Computed values

1. lanthanum nickel platinum silicide La4Ni3PtSi4 in C2: MACE-MPA-0 (machine-learned potential) Voigt–Reuss–Hill shear modulus 30.51 GPa, modulus of elasticity (Hill average) 81.26 GPa, highest zone-center phonon frequency of the computed cell 285.6 cm⁻¹, ΔH_mix relative to LaNiSi (I41md) and LaPtSi (I41md) 0.296 meV/atom, Voigt-Reuss-Hill Poisson ratio ν_VRH 0.332, polycrystalline longitudinal elastic wave velocity vl 4.211 km s⁻¹
2. ZnMg3SeS3 in Pmm2: r2SCAN static dielectric constant 7
3. intermetallic V3MoRu2 in P4/mmm: WC mean density of states in a window of roughly ±0.2 eV centred on EF 0.980 states/eV per atom
4. rubidium barium fluoride RbBaF3 in R3c: HSE06 (remark: without LO-TO splitting) highest Γ-point phonon frequency 356 cm⁻¹
5. In3N2P in P3m1, +2% uniaxial strain along [11-20]: PBEsol (remark: without LO-TO splitting) highest Γ-point phonon frequency 529 cm⁻¹
6. barium molybdenum oxide Ba3MoO6 in R-3: MS1 (remark: doubtful: it includes the strain energy of another functional's geometry) heat of formation -2.7 eV/atom
7. intermetallic WRu2Pt in P4/mmm: PBEsol bulk elastic modulus 340 GPa
8. cadmium nickel silicide CdNi2Si2 in I4/mmm: LDA atomic volume 14 Å³/atom
9. intermetallic WPt in P-1: HSE12s calculated band gap 0.0 eV
10. CsSnTe2S in P1: r2SCAN heat of formation -0.7 eV/atom
11. TaO in R-3m, on the lattice of VO: LDA+SOC calculated band gap 0.0 eV
12. strontium nitride SrN6 in Fddd, at 7.5 GPa: HSE06 calculated minimum direct band gap 5.004 eV
13. stannite Cu2CdGeSe4 in I-42m, -3.6% biaxial strain in the (001) plane: r2SCAN+rVV10 total energy per atom referenced to zero strain 14.07 meV/atom, direction-averaged in-plane stress σip (positive for tension) -2.827 GPa
14. Nb2RhSi2 in P4/mbm: HISS mean density of states in a window of roughly ±0.2 eV centred on EF 0.443 states/eV per atom
15. AlP (aluminum monophosphide) in P42/mnm, -3% biaxial strain in the (100) plane: GW (G₀W₀@PBE) calculated minimum direct band gap 2.970 eV [experiment: unstrained AlP (F-43m): smallest direct gap 3.62 eV (experimental value from Madelung's handbook)]
16. TaV2MoO6 in R3, at 2.5 GPa: optB88-vdW+U (remark: doubtful: the run may have ended in a false, metastable or unconverged electronic or spin state) net magnetization 0.5 μB per atom
17. BaSiSe3 in C2/m: r2SCAN atomic volume 29 Å³/atom
18. InGaZnO4 (indium gallium zinc oxide) in R3m, -2% biaxial strain in the (0001) plane: vdW-DF3-opt2 total energy per atom referenced to zero strain 9.301 meV/atom, direction-averaged in-plane stress σip (positive for tension) -5.978 GPa
19. strontium tantalum nitride SrTaN2 in R-3m: r2SCAN frequency of the lowest Γ-point optical mode (negative values denote imaginary frequencies) 106.9 cm⁻¹
20. CsNa5Bi2 in P3m1: PET-MAD-S 1.6 (machine-learned potential) stiffness matrix element C44 6.23 GPa, Voigt-Reuss-Hill Poisson ratio ν_VRH 0.208, polycrystalline longitudinal elastic wave velocity vl 2.561 km s⁻¹, transverse wave speed cT in a polycrystalline solid 1.555 km s⁻¹, elastic Debye temperature θD 153.5 K
21. Ga7P3As3Sb in R3m: LDA (remark: doubtful: it includes the strain energy of another functional's geometry) heat of formation -0.3 eV/atom
22. LaYAl2In2 in P-3m1: PBEsol ρ(300 K) 59 μΩ-cm
23. YbNi4Zn in F-43m: r2SCAN (remark: doubtful) atomic volume 13 Å³/atom
24. intermetallic RuIn3 in P42/mnm, -1.2% biaxial strain in the (110) plane: r2SCAN cell parameter a 7.010 Å, unit-cell parameter c 7.210 Å, density 8.354 g/cm³, average nearest-neighbor distance ⟨dNN⟩ 2.658 Å, minimum first-shell coordination distance d_min of In 2.630 Å, first-shell In bond distance (max.) 2.769 Å [experiment: unstrained RuIn3 (P42/mnm): a = 7.003, c = 7.247 Å (diffraction)]